Computed values

| Formula | Symmetry | System | Functional | Result | experimental value |
|---|---|---|---|---|---|
| CsCl-type TaMo | - | in the WMo lattice | GGA-PBEsol | DOS near E_F (about ±0.2 eV) 0.520 states/eV per atom; average v_F 8.987 10⁵ m/s; directionally averaged bare plasma frequency 8.684 eV; ρ_0λ averaged over transport directions 6.289 10⁻¹⁶ Ω m² | - |
| Pt | Fm-3m | - | GGA-PBE | DOS near E_F (about ±0.2 eV) 1.866 states/eV per atom; average v_F 4.148 10⁵ m/s; Hill shear modulus 60.11 GPa; Young's modulus (Voigt–Reuss–Hill average) 167.1 GPa; elastic stiffness c11 316.3 GPa; elastic stiffness c12 221.8 GPa | shear modulus 63 GPa, Young's modulus 168 GPa (isotropic), C11 358 GPa (extrapolated to 0 K), C12 251 GPa (fcc) |
| AuPdIn | F4̄3m | - | GGA-PBE | DOS near E_F (about ±0.2 eV) 0.433 states/eV per atom; average v_F 9.680 10⁵ m/s | - |
| CrB-type ZrNi | - | - | r2SCAN meta-GGA | DOS near E_F (about ±0.2 eV) 0.546 states/eV per atom; average v_F 3.558 10⁵ m/s; directionally averaged bare plasma frequency 3.714 eV; ρ_0λ averaged over transport directions 15.86 10⁻¹⁶ Ω m² | - |
| SrMg₂Si₂ | P3̄m1 | - | GGA-PBE | DOS near E_F (about ±0.2 eV) 0.950 states/eV per atom | - |
| TiAs | P6₃/mmc | in the TiS lattice | WC | DOS near E_F (about ±0.2 eV) 1.018 states/eV per atom; average v_F 3.162 10⁵ m/s | - |
| Pt₂GeSi | P4mm | - | GGA-PBE | DOS near E_F (about ±0.2 eV) 0.156 states/eV per atom; average v_F 8.050 10⁵ m/s | - |
| fcc Al | - | pressure: 10 GPa | DFT-LDA | DOS near E_F (about ±0.2 eV) 0.364 states/eV per atom; average v_F 14.71 10⁵ m/s; directionally averaged bare plasma frequency 12.48 eV; ρ_0λ averaged over transport directions 4.965 10⁻¹⁶ Ω m² | Al (Fm-3m) at ambient pressure: plasma energy 15.1 eV (Drude plasma energy), product of resistivity and mean free path 7.6 10⁻¹⁶ Ω m² (single crystal, by Fuchs' model, residual resistivity against thickness) |
| Au₂PdIn | P3m1 | - | GGA-PBEsol | DOS near E_F (about ±0.2 eV) 0.359 states/eV per atom; Hill shear modulus 24.71 GPa; Young's modulus (Voigt–Reuss–Hill average) 69.88 GPa; elastic stiffness c11 142.3 GPa; elastic stiffness c12 116.1 GPa; elastic stiffness c13 133.4 GPa | - |
| Al3N2As | P3m1 | on the lattice of Al3N2P | GGA-PBE | DOS near E_F (about ±0.2 eV) 0.183 states/eV per atom | - |
| CaAuBi | F4̄3m | - | WC | DOS near E_F (about ±0.2 eV) 0.126 states/eV per atom | - |
| VTiC | R3m | - | PW91 | DOS near E_F (about ±0.2 eV) 0.863 states/eV per atom; average v_F 2.731 10⁵ m/s | - |
| δ-TiH₂ | - | - | GGA-PBEsol | DOS near E_F (about ±0.2 eV) 0.561 states/eV per atom; average v_F 1.952 10⁵ m/s; directionally averaged bare plasma frequency 2.948 eV; ρ_0λ averaged over transport directions 10.69 10⁻¹⁶ Ω m² | - |
| ThCr2Si2-type BaRu₂As₂ | - | - | r2SCAN meta-GGA | DOS near E_F (about ±0.2 eV) 0.343 states/eV per atom | - |
| WTaN2 | P3m1 | - | vdW-DF-cx | DOS near E_F (about ±0.2 eV) 0.779 states/eV per atom; average v_F 2.630 10⁵ m/s | - |
| TiTaVC₂ | R3m | - | r2SCAN meta-GGA | DOS near E_F (about ±0.2 eV) 0.367 states/eV per atom; directionally averaged bare plasma frequency 2.545 eV; free-carrier plasma energy in the ab plane 2.466 eV; ħω_p,c 2.695 eV; ρ_0λ averaged over transport directions 23.43 10⁻¹⁶ Ω m²; (ρλ)_ab 24.13 10⁻¹⁶ Ω m² | - |
| CsCl-type SbIn | Pm3̄m | - | GGA-PBE | DOS near E_F (about ±0.2 eV) 0.591 states/eV per atom; average v_F 11.44 10⁵ m/s; directionally averaged bare plasma frequency 9.268 eV; ρ_0λ averaged over transport directions 7.194 10⁻¹⁶ Ω m² | - |
| TiAg | P4/nmm | - | GGA-PBEsol | DOS near E_F (about ±0.2 eV) 0.560 states/eV per atom; average v_F 4.139 10⁵ m/s; directionally averaged bare plasma frequency 4.026 eV; free-carrier plasma energy in the ab plane 4.337 eV; ħω_p,c 3.318 eV; ρ_0λ averaged over transport directions 13.07 10⁻¹⁶ Ω m² | - |
| NbRuGa2 | I-4m2 | - | GGA-PBEsol | DOS near E_F (about ±0.2 eV) 0.520 states/eV per atom; average v_F 3.922 10⁵ m/s | - |
| YB₆ | Pm3̄m | in the LaB₆ lattice | TPSS | DOS near E_F (about ±0.2 eV) 0.126 states/eV per atom | - |
| CdSe | P6₃/mmc | - | GGA-PBEsol | DOS near E_F (about ±0.2 eV) 0.028 states/eV per atom; E − E_ZB 122.9 meV per atom | - |
| LaNi₂P₂ | I4/mmm | in the CaNi₂P₂ lattice | GGA-PBE | DOS near E_F (about ±0.2 eV) 0.355 states/eV per atom | - |
| Nb₂VN₃ | P6̄m2 | - | RPBE | DOS near E_F (about ±0.2 eV) 0.140 states/eV per atom | - |
| TaCuNiAl | P4mm | - | r2SCAN meta-GGA | DOS near E_F (about ±0.2 eV) 0.666 states/eV per atom; average v_F 4.704 10⁵ m/s; Hill shear modulus 69.88 GPa; Young's modulus (Voigt–Reuss–Hill average) 185.9 GPa; elastic stiffness c11 223.8 GPa; elastic stiffness c12 171.5 GPa | - |